Ti4NiGe3 in I4/mcm; r2SCAN; electric field gradient Vzz at Ti: -1.04 ×10²¹ V/m²; EFG asymmetry parameter η at the Ti site: 0.53; magnitude of CQ(Ti): 6.21 MHz; highest Ti NQR frequency: 1.29 MHz; electric field gradient Vzz at Ni: -2.66 ×10²¹ V/m²; EFG asymmetry parameter η at the Ni site: 0.00
VGa2Al in I-4m2; r2SCAN; electric field gradient Vzz at V: -4.60 ×10²¹ V/m²; EFG asymmetry parameter η at the V site: 0.00; magnitude of CQ(V): 5.79 MHz; highest V NQR frequency: 1.24 MHz; electric field gradient Vzz at Al: -0.96 ×10²¹ V/m²; EFG asymmetry parameter η at the Al site: 0.00
K2TlTe2 in Ibam; r2SCAN+rVV10; real part of the relative permittivity at 633 nm: 4.0; Im(ε) at 633 nm: 4.7
C6H6CdN8O4 in C2/c; r2SCAN+rVV10 shifted to the HSE06 gap; zero-frequency electronic refractive index: 1.67; ε∞: 2.79; real refractive index (589 nm): 1.69; birefringence in the long-wavelength limit: 0.154; birefringence Δn at 589 nm: 0.163; Vd: 46
Y2AuZn5 in Cmcm; r2SCAN; ε″ (interband, 0.5 eV): 92; ε″ (interband, 0.75 eV): 74; ε″ (interband, 1 eV): 57; ε″ (interband, 1.25 eV): 40; ε″ (interband, 1.5 eV): 26; ε″ (interband, 2 eV): 12
ScMgAg4 in Cmmm; r2SCAN; G: 27.3 GPa; Young's modulus: 74.2 GPa; Poisson ratio: 0.36; theoretical density: 7.63 g/cm3; inverse volume compressibility: 88.7 GPa; universal anisotropy index A^U: 5.5
ZrSnGe2O7 in C2; r2SCAN shifted to the HSE06 gap; refractive index at 589 nm for light polarized nearly perpendicular to the ab plane: 2.03; b-axis refractive index at 589 nm: 2.06; 589 nm refractive index along an indicatrix axis inclined at 3° to a: 2.10
BaCm(PO4)2 in C2/c; r2SCAN; magnetic moment per Cm site: 6.08 μ_B
alpha-TiCu4; r2SCAN; V/N: 12.3 Å³ per atom
V(PO4)(OH) in P-1; r2SCAN+U; magnetic moment per atom: 0.12 μB/atom
Rb2Al2O(BO3)2 in P21/c; r2SCAN; C46: -9.1 GPa
HfNi2Si2 in I4/mmm; r2SCAN; G: 86.0 GPa; Young's modulus: 224 GPa; Poisson ratio: 0.30; theoretical density: 8.76 g/cm3; inverse volume compressibility: 189 GPa; universal anisotropy index A^U: 0.22
C16H14N4O6 in C2/c; r2SCAN+rVV10; V/N: 8.9 Å³ per atom
Ba2GaGeAs in Pmmn; HSE06; calculated Eg (direct): 0.54 eV; calculated band gap with SOC: 0.11 eV; calculated min. direct gap (incl. SOC): 0.52 eV
NaCr(CO3)2 in R-3; HSE06; largest unsigned sphere-projected magnetic moment among chromium sites: 2.49 μ_B
Ba4SnAt4 in C2/m; r2SCAN+rVV10; V/N: 50.4 Å³ per atom
ScFeNiSi2 in I-4m2; r2SCAN; ħω_p (intraband, unscreened): 3.02 eV; lowest plasmon energy: 18.49 eV; −Re(ε)/Im(ε) at a wavelength of 633 nm: 0.04; total solar absorptance of an opaque surface: 45 %; luminous transmittance of a 10 nm thick film: 34 %; mean ε2 over 800–2500 nm (interband only, no Drude term): 39
AgCu5S4 in Pmmn; r2SCAN; resistivity–mean free path product along the worst axis: 105 ×10⁻¹⁶ Ω m²
Ag4RhF7 in C2/m; r2SCAN shifted to the HSE06 gap; b-axis refractive index at 589 nm: 1.96; 589 nm index of refraction with vibration direction approximately normal to (100): 2.00; refractive index at 589 nm at 7° to the c axis: 2.04
KLiBi2F8 in P-1; r2SCAN; shortest Li–F bond length: 1.83 angstrom; shortest Bi–F bond length: 2.20 angstrom; shortest K–F bond length: 2.61 angstrom
Sr3Mg8Zn3 in Immm; r2SCAN; electronic DOS at the Fermi energy: 0.51 per eV per atom
Ba2Pd5Au5 in Pmmm; r2SCAN; Fermi-level DOS including spin-orbit effects: 0.25 per eV per atom
B20 RuGe in P213; HSE06; calculated bandgap energy: 0.61 eV; vs experiment: band gap 0.15 eV (B20 cubic, ceramic, electrical resistivity)
K4RhO4 in C2/m; r2SCAN; energy above the convex hull: 0.0 meV per atom; E_coh: 3.58 eV/atom; theoretical density: 3.20 g/cm3